First-principles data

Within PBE+U, GdY2Ni3Ga (Cmcm) is found to have a ΔHf of -0.51 eV/atom.

Within GFN1-xTB (tight binding), SnSi2Ge3 (Cm) (Cm order) is found to have a bulk modulus K of 72 GPa.

Measurements on unstrained BaTiO3 (Amm2) find a volume of 12.87 Å³/atom (diffraction). Within DFT (PBE), orthorhombic perovskite barium metatitanate ((001) plane strained biaxially by +1.5%) is found to have an average volume per atom of 13.9 Å³ per atom.

Within optB88-vdW, WSTe (P-6m2) (at 3 GPa) is found to have an average volume per atom of 21.2 Å³ per atom.

Experimentally, ScCu (Pm-3m) has a volume of 17.26 Å³/atom (diffraction). Within DFT-LDA, CsCl-type ScCu is found to have an average volume per atom of 16.0 Å³ per atom.

Within DFT-LDA, Nb2W2Mo (I4/mmm) ((001) plane strained biaxially by +3%) is found to have a lattice parameter along the a axis of 3.264 Å, a lattice parameter c of 15.59 Å, a crystallographic density Dx of 12.98 g/cm3, an average nearest-neighbor distance ⟨dNN⟩ of 2.766 Å, a shortest bond length from Mo to its first coordination sphere of 2.779 Å and a maximum distance from Mo to its first-shell neighbors of 2.779 Å.

In experiments on MnP (Pnma), the saturation moment per atom is 0.65 μB (single crystal, 0 K). MnP (P63/mmc) was studied in DFT (PBE), where its magnetic moment per atom equals 0.96 μB/atom.

In experiments on unstrained InAs (zincblende, F-43m), the highest zone-centre phonon is 217.4 cm⁻¹ (300 K, polarized micro-Raman). Within PET-OMAD-S+D3(BJ) (machine-learned potential), cubic indium monoarsenide (F-43m) ((001) plane strained biaxially by -0.8%) (remark: without LO-TO splitting) is found to have a highest optical phonon frequency at Γ of 222 cm⁻¹.

WMo2Ni2 (C2/m) (ε_[100] = -2%, uniaxial) was studied in DFT (PBE), where its DOS within ~0.2 eV of EF equals 0.626 states/eV per atom, its energy relative to the unstrained structure equals 5.902 meV/atom and its longitudinal stress in uniaxial tension (+) or compression (−) equals -6.980 GPa.

TiIrCoAl (P4mm) was studied in DFT (PBEsol), where its average volume per atom equals 13.1 Å³ per atom.

Within DFT (PBEsol), NaFe2S4 (P2/m) is found to have a magnetic moment per atom of 0.43 μB/atom.

Within PBE+D3(BJ), NiCdO4 (Amm2) (at 5 GPa) is found to have an average volume per atom of 10.4 Å³ per atom.

Within GFN1-xTB (tight binding), WMo3S8 (Imm2) is found to have a calculated bandgap energy of 1.51 eV.

Within DFT-LDA, B2 AlPt (Pm-3m) is found to have an average volume per atom of 14.1 Å³ per atom.

A sheet of InSe was studied in DFT-LDA (remark: without LO-TO splitting), where its highest optical phonon frequency at Γ equals 235 cm⁻¹.

Experiment gives unstrained SnO2 (P42/mnm) a band gap of 3.6 eV (300 K, optical). rutile tin(IV) oxide ((001) plane strained biaxially by -0.8%) was studied in HSE06@PBE, where its calculated bandgap energy equals 2.94 eV.

Within DFT (PBE), La2FeScO6 (R-3) (remark: not the ground state) is found to have an average volume per atom of 13.0 Å³ per atom.

Experimentally, NaSn2As2 (R-3m) has a volume of 25.55 Å³/atom (diffraction). Within DFT (PBEsol), NaSn2As2 (R-3m) is found to have an average volume per atom of 25.5 Å³ per atom.

Within MACE-MPA-0 (machine-learned potential), PtSi4 (P4/nbm) (ε_[100] = -4.5%, uniaxial) is found to have an energy relative to the unstrained structure of 13.36 meV/atom and a longitudinal stress in uniaxial tension (+) or compression (−) of -5.716 GPa.

SrHgPBr (Pmm2) (ε_[001] = -2%, uniaxial) was studied in DFT (PBE), where its average volume per atom equals 31.4 Å³ per atom.

Within DFT (r2SCAN), HfZrMo4N6 (P312) ((0001) plane strained biaxially by +0.5%) is found to have an average volume per atom of 10.7 Å³ per atom.

Within rev-vdW-DF2, W2Mo2Se7Te (Pm) is found to have a harmonic average of the effective mass of holes over crystal directions of 1.005 m0.

Mg2AsBr (R-3m) ((10-10) plane strained biaxially by -0.5%) was studied in PET-OMAD-S (machine-learned potential), where its energy relative to the unstrained structure equals 0.306 meV/atom and its mean biaxial stress (tension positive) equals -0.403 GPa.

Within optB88-vdW, W2Mo2Te5SSe2 (Cm) ((100) plane strained biaxially by +2.4%) is found to have an electron effective mass m* of 0.79 m0.